According to PET-OMAD-S+D3(BJ) (machine-learned potential), W2Se3Te [P-3m1] (P-3m1 order with 6% unlike pairs) has a formation energy of -0.4 eV per atom.
At the DFT (PBE) level, NbCu [R-3m, #166] (remark: doubtful: it includes the strain energy of another functional's geometry) shows a formation energy of 0.3 eV per atom.
According to DFT (PBE), HoMn2Co3As3 [Cmcm, #63] has a formation energy of -0.4 eV per atom.
At the DFT (PBEsol) level, Ga2AlN3 [Cm, #8] shows a formation energy of -0.9 eV per atom.
At the DFT (r2SCAN) level, SrCa3Zn2As4 [Amm2, #38] shows a formation energy of -1.0 eV per atom.
At the RPBE level, cubic perovskite KNbO3 (remark: doubtful: it includes the strain energy of another functional's geometry) shows a formation energy of -2.3 eV per atom. Experimentally, KNbO3 (orthorhombic perovskite, Amm2) has a formation enthalpy of -1336 kJ/mol (powder, 298 K, oxide melt solution calorimetry with thermochemical cycle).
At the SevenNet-l3i5+D3(BJ) (machine-learned potential) level, ordered Hf0.25Zr0.75O2 [P-4m2, #115] shows a formation energy of -3.4 eV per atom.
At the MACE-MPA-0 (machine-learned potential) level, Ta2O5 [Pmm2, #25] (remark: doubtful) shows a formation energy of -3.0 eV per atom. In the lab, Ta2O5 (phase not stated) shows a formation enthalpy of -2090.9 kJ/mol (298 K).
At the DFT (LDA) level, MnFePd3Ni3 [P4mm, #99] (remark: doubtful: it includes the strain energy of another functional's geometry) shows a formation energy of 0.0 eV per atom.
According to DFT (PBE), In2AlAs3 [P-3m1] has a formation energy of -0.1 eV per atom.
At the DFT (PBEsol) level, WP [P-6m2, #187] shows a formation energy of -0.5 eV per atom.
At the DFT (PBE) level, La4N3F3 [P2/m, #10] shows a formation energy of -2.3 eV per atom.
At the DFT (r2SCAN) level, B2NAs [R3m, #160] (remark: doubtful: it includes the strain energy of another functional's geometry) shows a formation energy of 0.1 eV per atom.
According to DFT (LDA), InGaSeTe [P-6m2] has a formation energy of -0.3 eV per atom.
According to PET-MAD-S 1.6+D3(BJ) (machine-learned potential), MgZn4S3Se2 [R3m, #160] has a formation energy of -1.1 eV per atom.
According to vdW-DF, Sn3TiS4Se4 [P-3m1, #164] has a formation energy of -0.6 eV per atom.
At the DFT (r2SCAN) level, CoAl3 [P4/mmm, #123] shows a formation energy of -0.2 eV per atom. In experiments on CoAl3 (phase not stated), the formation enthalpy is -36.4 kcal/mol, or -0.395 eV/atom (298 K).
According to DFT (PBE), CuZnAlSb2 [Pmmm, #47] has a formation energy of 0.2 eV per atom.
According to DFT (PBEsol), Li3Sn2Bi2 [C2/m, #12] has a formation energy of -0.2 eV per atom.
According to MACE-MPA-0 (machine-learned potential), Cu3Ni5 [I4/mmm, #139] has a formation energy of 0.0 eV per atom.
According to DFT (PBEsol), In2B5P7 [R3m] has a formation energy of -0.1 eV per atom.
According to DFT (PBEsol), FeCoPtNi [Pmm2, #25] has a formation energy of -0.1 eV per atom.
At the DFT (PBE) level, Pb2ZrTiO6 [Pmm2, #25] (relaxed from a Pmm2 structure) (remark: doubtful: it includes the strain energy of another functional's geometry) shows a formation energy of -2.4 eV per atom.
At the MACE-MPA-0 (machine-learned potential) level, KNi2Hg9 [P6/mmm] shows a formation energy of 0.0 eV per atom.